Computed values

MnCo7 (space group Fm-3m) by r²SCAN (remark: doubtful) -> volume per atom 11.2 A^3/atom
β-HgS (space group F-43m) by SevenNet-l3i5 (machine-learned potential) -> volume per atom 27.1 A^3/atom; vs experimental value: volume = 25.05 Å³/atom (diffraction)
Pb4Te2SSe (space group #8) by HSE06 -> CBM effective mass 0.40 m₀
MnPt15 (space group #221) by r²SCAN -> magnetization M 0.21 μB/atom
EuAuZn2Ge (space group #107) by PBEsol (remark: without LO-TO splitting) -> ω_max(Γ) 213 cm^-1
PtCuGaAl (space group #216) by PBEsol -> lowest zone-center optical phonon frequency (negative if imaginary) 93.36 cm^-1
La2PdCuSi4 (space group #38) by PBEsol -> volume per atom 18.7 A^3/atom
Tl3PoF (space group #221) by PBEsol -> incompressibility 33 GPa